DFT results

* CoAl (space group P3m1, no. 156): HSE06 density of states within about 0.2 eV of the Fermi level 0.254 states/eV per atom, spin polarisation near the Fermi level 13.69 %, largest spin moment on one atom 1.924 μB
* Rb2CuAuI4Br2 (space group Fmmm): TPSS (remark: doubtful: it includes the strain energy of another functional's geometry) energy of formation -0.79 eV/atom
* V2O5 (space group Cc): r²SCAN lattice constant a 7.334 Å, lattice constant b 7.419 Å, lattice constant c 8.885 Å
* ordered Cd0.75Zn0.25S (space group P3m1, no. 156), neutral v(Cd) (site 1 of 6), simulation box of 48 atoms: HSE06 (remark: doubtful: the moment doesn't fit the electron count, so bands are partly filled on this k-mesh) calculated widest gap near the Fermi level 1.787 eV, calculated gap between filled and empty levels 0.000 eV, net spin moment of the cell 1 μB, largest spin moment on one atom 0.136 μB
* SrPd4Bi2 (space group I4/mcm, no. 140): r²SCAN energy of formation -0.50 eV/atom
* Ti2PtGe2 (space group P4/mbm): GAM energy of formation -0.57 eV/atom
* Ti2S3 (space group P-31c), neutral Ti vacancy (site 1 of 3), 40-atom cell: GFN1-xTB (tight binding) density of states within about 0.4 eV of the Fermi level 2.291 states/eV per atom
* Au3SbBi2, film, in (100) orientation,, ~14 Å slab cut parallel to {11-20} of the hexagonal parent structure, with Sn occupying the outermost Bi sites: r²SCAN calculated band gap 0.00 eV
* Sr2PdGa3 (space group P-6m2), (11-20) surface, 4.3 Å film: r2SCAN-L calculated band gap 0.00 eV
* BaHf4S8 (space group R-3m, no. 166), O(S) (site 2 of 2), 1 out of 16: vdW-DF-cx density of states within about 0.4 eV of the Fermi level 0.339 states/eV per atom
* GeS2 (space group Fdd2), (010) surface, 15.0 Å film: r²SCAN electron affinity 4.47 eV
* MgPt2 (space group I41/amd, no. 141), Pb(Mg), 1 out of 8: r²SCAN (remark: doubtful) substitution energy 1.91 eV
* ordered Ta0.5Nb0.5C(11-20) slab (space group R3m, no. 160), 7.7 Å thick film: r2SCAN+SOC work function 3.96 eV
* Zr3Sn (space group Pm-3m), In substituting for Sn, 1 in 8: r²SCAN density of states within about 0.4 eV of the Fermi level 1.111 states/eV per atom
* MnFe2ZnN (space group P4/mmm, no. 123): r²SCAN bulk modulus 174 GPa
* Ti6CuZn (space group P4/mmm, no. 123), neutral v(Cu), 32-atom supercell, elemental reference states: r²SCAN defect formation energy 2.82 eV
* half-Heusler MgPdSb(110) slab (space group F-43m, no. 216), 11.1 Å thick film: vdW-DF2 density of states within about 0.2 eV of the Fermi level 0.395 states/eV per atom
* Zr2Pd4ZnAl (space group P-3m1, no. 164), neutral v(Al), simulation box of 72 atoms: HSE06 density of states within about 0.4 eV of the Fermi level 0.477 states/eV per atom
* VO2(110) slab (space group Cmcm, no. 63), 4.7 Å thick film: r²SCAN electron affinity 5.63 eV
* Ba6As4BiSb (space group P31m): BEEF-vdW calculated band gap 0.18 eV
* Sr2SnO4 (space group P42/ncm, no. 138): vdW-DF3-opt1 calculated widest gap near the Fermi level 2.888 eV, calculated gap between filled and empty levels 2.888 eV; vs experiment: Sr2SnO4 (Cmce): optical gap 4.6 eV (roughly, at an unstated temperature, by optical absorption)
* AgCrTiS4 (space group P2/m), neutral Cr interstitial, 28-atom cell, from the pure elements: PET-OMat-S (machine-learned potential) defect formation energy 0.49 eV
* Co3Al2Si (space group P4/mmm, no. 123): LDA calculated band gap 0.00 eV
* MgZnSe2 (space group Pna21): r²SCAN volume 24.5 Å³/atom
* Ba2LaNbO6 (space group C2/m, no. 12), Ir(Nb), 1 out of 4: optB88-vdW (remark: doubtful) calculated widest gap near the Fermi level 1.628 eV
* Mg2GeSiN4 (space group Pmn21, no. 31): PBEsol mean electron mass 0.29 m_e
* RbAgAu2Se2 (space group C2/m, no. 12): SG4 energy of formation -0.35 eV/atom
* Ba2O (space group P4/nmm, no. 129): r2SCAN+SOC volume 41.6 Å³/atom
* InAlBP3 (space group Pmn21, no. 31): r²SCAN hole mass (harmonic mean over directions) 0.277 m_e
* Pt3AgCu8(001) slab (space group C2/m, no. 12), 19.2 Å thick film: vdW-DF2 (remark: doubtful: it includes the strain energy of another functional's geometry) surface energy 0.84 J/m2
* CuBSSe (space group Cc, no. 9): PBEsol lowest optical phonon at the zone centre (negative if imaginary) 86.77 cm⁻¹
* TaSn, film, in (001) orientation,, thickness ≈ 11 Å: PBEsol density of states within about 0.2 eV of the Fermi level 0.483 states/eV per atom